First-principles data

paraelectric lithium niobate, (11-20) in-plane biaxial strain of +0.5% by LDA => theoretical smallest direct gap 2.474 eV [lab value: unstrained LiNbO3 (R3c): smallest direct gap 3.9 eV (single crystal, 298 K, direct transition)]
KO6YZr2 (No. 123) by r2SCAN => theoretical smallest direct gap 3.572 eV
calcite-type aluminum orthoborate by r2SCAN => theoretical smallest direct gap 6.923 eV
BST50 (No. 6) by revPBE => theoretical smallest direct gap 2.405 eV [lab value: BaSrTi2O6 (alloy, Pm-3m): smallest direct gap 3.96 eV (film, optical transmittance)]